## Cr2In (I4/mmm), (110) surface, 4.3 Å film
LDA results
workfunction: 4.95 eV

## monoclinic CdPdHf4 (C2/m), (100) facet, t_film = 11.8 Å
PBEsol results
workfunction: 3.43 eV

## Au2Ni3Sn2 (C2/m), (001) surface, 15.1 Å film
PBEsol results
workfunction: 4.45 eV

## RuCoSi2, (100) film, about 9 Å thick, with Pt for the outermost Ru
PBE results
workfunction: 4.83 eV

## B11 AgTi, (110) facet, t_film = 4.1 Å
r2SCAN results
workfunction: 3.86 eV

## tetragonal SnIn (P4/mmm), (110) facet, t_film = 7.0 Å
PBE results
workfunction: 3.98 eV

## orthorhombic Sn4Ir (Ccce), (001) facet, t_film = 9.5 Å
rev-vdW-DF2 results
workfunction: 4.34 eV

## D0a Ni3Nb, (100) facet, t_film = 6.3 Å
LDA results
workfunction: 4.63 eV

## monoclinic RhMnP4 (P2/m), (110) facet, t_film = 9.7 Å
r2SCAN results
remark: doubtful
workfunction: 5.12 eV

## orthorhombic Au3K2 (Immm), (100) facet, t_film = 7.3 Å
r2SCAN results
workfunction: 3.12 eV

## trigonal iridium ditelluride (P-3m1), (10-10) facet, t_film = 10.2 Å
PBE results
workfunction: 4.74 eV
measured: IrTe2 (P-3m1): work function 5.3 eV (single crystal, (001) face, 298 K, photoemission secondary-electron edge)

## ZrN, (10-10) film, about 11 Å thick, with As for the outermost N
r2SCAN results
workfunction: 4.91 eV

## Ag2Sc, (100) thin film, ca. 7 Å thick, outermost silver exchanged for gold
PBE results
workfunction: 3.85 eV

## monoclinic MoVH (Cm), (010) facet, t_film = 7.9 Å
AM05 results
workfunction: 3.51 eV

## face-centered cubic nickel, (111) facet, t_film = 7.9 Å
PBE results
workfunction: 5.00 eV
measured: work function 5.22 eV (fcc, single crystal, (111) face, thermionic emission)

## TiNbO4 (I-4m2), (100) surface, 7.9 Å film
PBE results
workfunction: 3.82 eV

## hexagonal PdBi (P6_3/mmc), (11-20) facet, t_film = 8.5 Å
PBEsol results
workfunction: 4.38 eV

## Co2Al5 (C2/m), (100) surface, 12.6 Å film
optB88-vdW results
workfunction: 4.48 eV

## orthorhombic lithium metatantalate (Cmcm), (010) facet, t_film = 7.5 Å
PBEsol results
workfunction: 5.38 eV

## rhombohedral Ga2Li3 (R-3m), (0001) facet, t_film = 18.4 Å
PBE results
workfunction: 4.26 eV

## hcp technetium, (0001) facet, t_film = 17.6 Å
PBEsol results
workfunction: 4.82 eV
measured: Tc (P63/mmc): work function 4.88 eV (polycrystal)

## hexagonal AgCo (P-6m2), (11-20) facet, t_film = 9.3 Å
r2SCAN results
workfunction: 4.23 eV

## Ta4NbC5, (100) film, about 9 Å thick ({211} on the underlying cubic axes)
optB86b-vdW results
workfunction: 4.42 eV

## PdNiSi2 (Pmn21), (010) surface, 10.7 Å film
r2SCAN results
workfunction: 4.81 eV